Simulation summary

With HSE06@PBE, we obtain for trigonal mercury cadmium sulfide (HgCd3S4) (P3m1, #156) a computed energy gap of 1.40 eV.

In experiments on Li2Pt (P6/mmm), the volume is 13.52 Å³/atom (diffraction). With GGA-PBE, we obtain for hexagonal intermetallic Li2Pt (P63/mmc, #194) a V/N of 14.0 Å³ per atom.

With DFT-LDA, we obtain for trigonal GaAl2PAs2 (P3m1, #156) (remark: doubtful) an average high-frequency dielectric constant of 10.54.

Calculations on Mo2S3Se (P3m1) with PBE+D3(BJ) yield a volumetric mass density of 5.701 g/cm^3, an average nearest-neighbor distance of 2.421 Å, an a of 3.179 Å, a c-axis lattice parameter of 12.22 Å and a mean distance between the molybdenum site and the 6 closest atoms of 2.431 Å.

With r²SCAN, we obtain for Sr2HfPbO6 (P4/mmm) (remark: doubtful) a harmonic average of the effective mass of holes over crystal directions of 1.253 m_e.

Calculations on hexagonal AlN (aluminum nitride) (P-6m2, #187) (3 GPa) with GGA-PBEsol (remark: doubtful: it includes the strain energy of another functional's geometry) yield an enthalpy difference with respect to wurtzite of 738.7 meV/atom.

With GGA-PBE, we obtain for cubic intermetallic PtZn2 (Fm-3m, #225) an electronic DOS in a window of about ±0.2 eV centered on the Fermi energy of 0.290 states/eV per atom, a mean carrier speed at the Fermi energy of 10.41 10⁵ m/s, a G_Hill of 12.54 GPa, a VRH-averaged elastic modulus E of 36.16 GPa, an elastic stiffness c11 of 117.7 GPa and an elastic stiffness c12 of 97.74 GPa.

With GGA-PBEsol, we obtain for cubic intermetallic PdNi3 (Fm-3m, #225) an a of 5.713 Å, a volumetric mass density of 10.06 g/cm^3 and an average nearest-neighbor distance of 2.474 Å.

With MACE-MPA-0 (machine-learned potential), we obtain for tetragonal SrPbTiSnO6 (I-4m2, #119) a V/N of 13.1 Å³ per atom.

Calculations on LaCuSTe (P21/c) with r²SCAN yield a computed energy gap of 0.69 eV.

Calculations on an isolated sheet of BAs (boron arsenide) with WC yield an ionization potential (IP) of 5.01 eV.

With MACE-MPA-0 (machine-learned potential), we obtain for GaAl3N4 (P3m1) (+3% biaxial strain in the (0001) plane) a total energy per atom referenced to zero strain of 24.55 meV/atom and an average of the two in-plane principal stresses (tension taken as positive) of 11.59 GPa.

In the lab, Gd2O2Se (P-3m1) shows a band gap of 3.6 eV (powder). Calculations on Gd2O2Se (P-3m1) with GGA-PBEsol yield a computed energy gap of 1.28 eV.

With MACE-MPA-0 (machine-learned potential), we obtain for tetragonal intermetallic Fe6CoNi5 (P4/mmm, #123) (+2% isotropic strain within the (001) plane) a total energy per atom referenced to zero strain of 5.678 meV/atom and an average of the two in-plane principal stresses (tension taken as positive) of 3.655 GPa.

Calculations on rhombohedral CoF3 (cobalt trifluoride) (R-3c, #167) (under +1.8% shear between [11-20] and [0001]) with GGA-PBEsol yield a computed energy gap of 0.00 eV.

Calculations on trigonal zirconium titanium nitride (ZrTi2N3) (P-3m1, #164) with PET-OMat-S (machine-learned potential) yield a V/N of 10.5 Å³ per atom.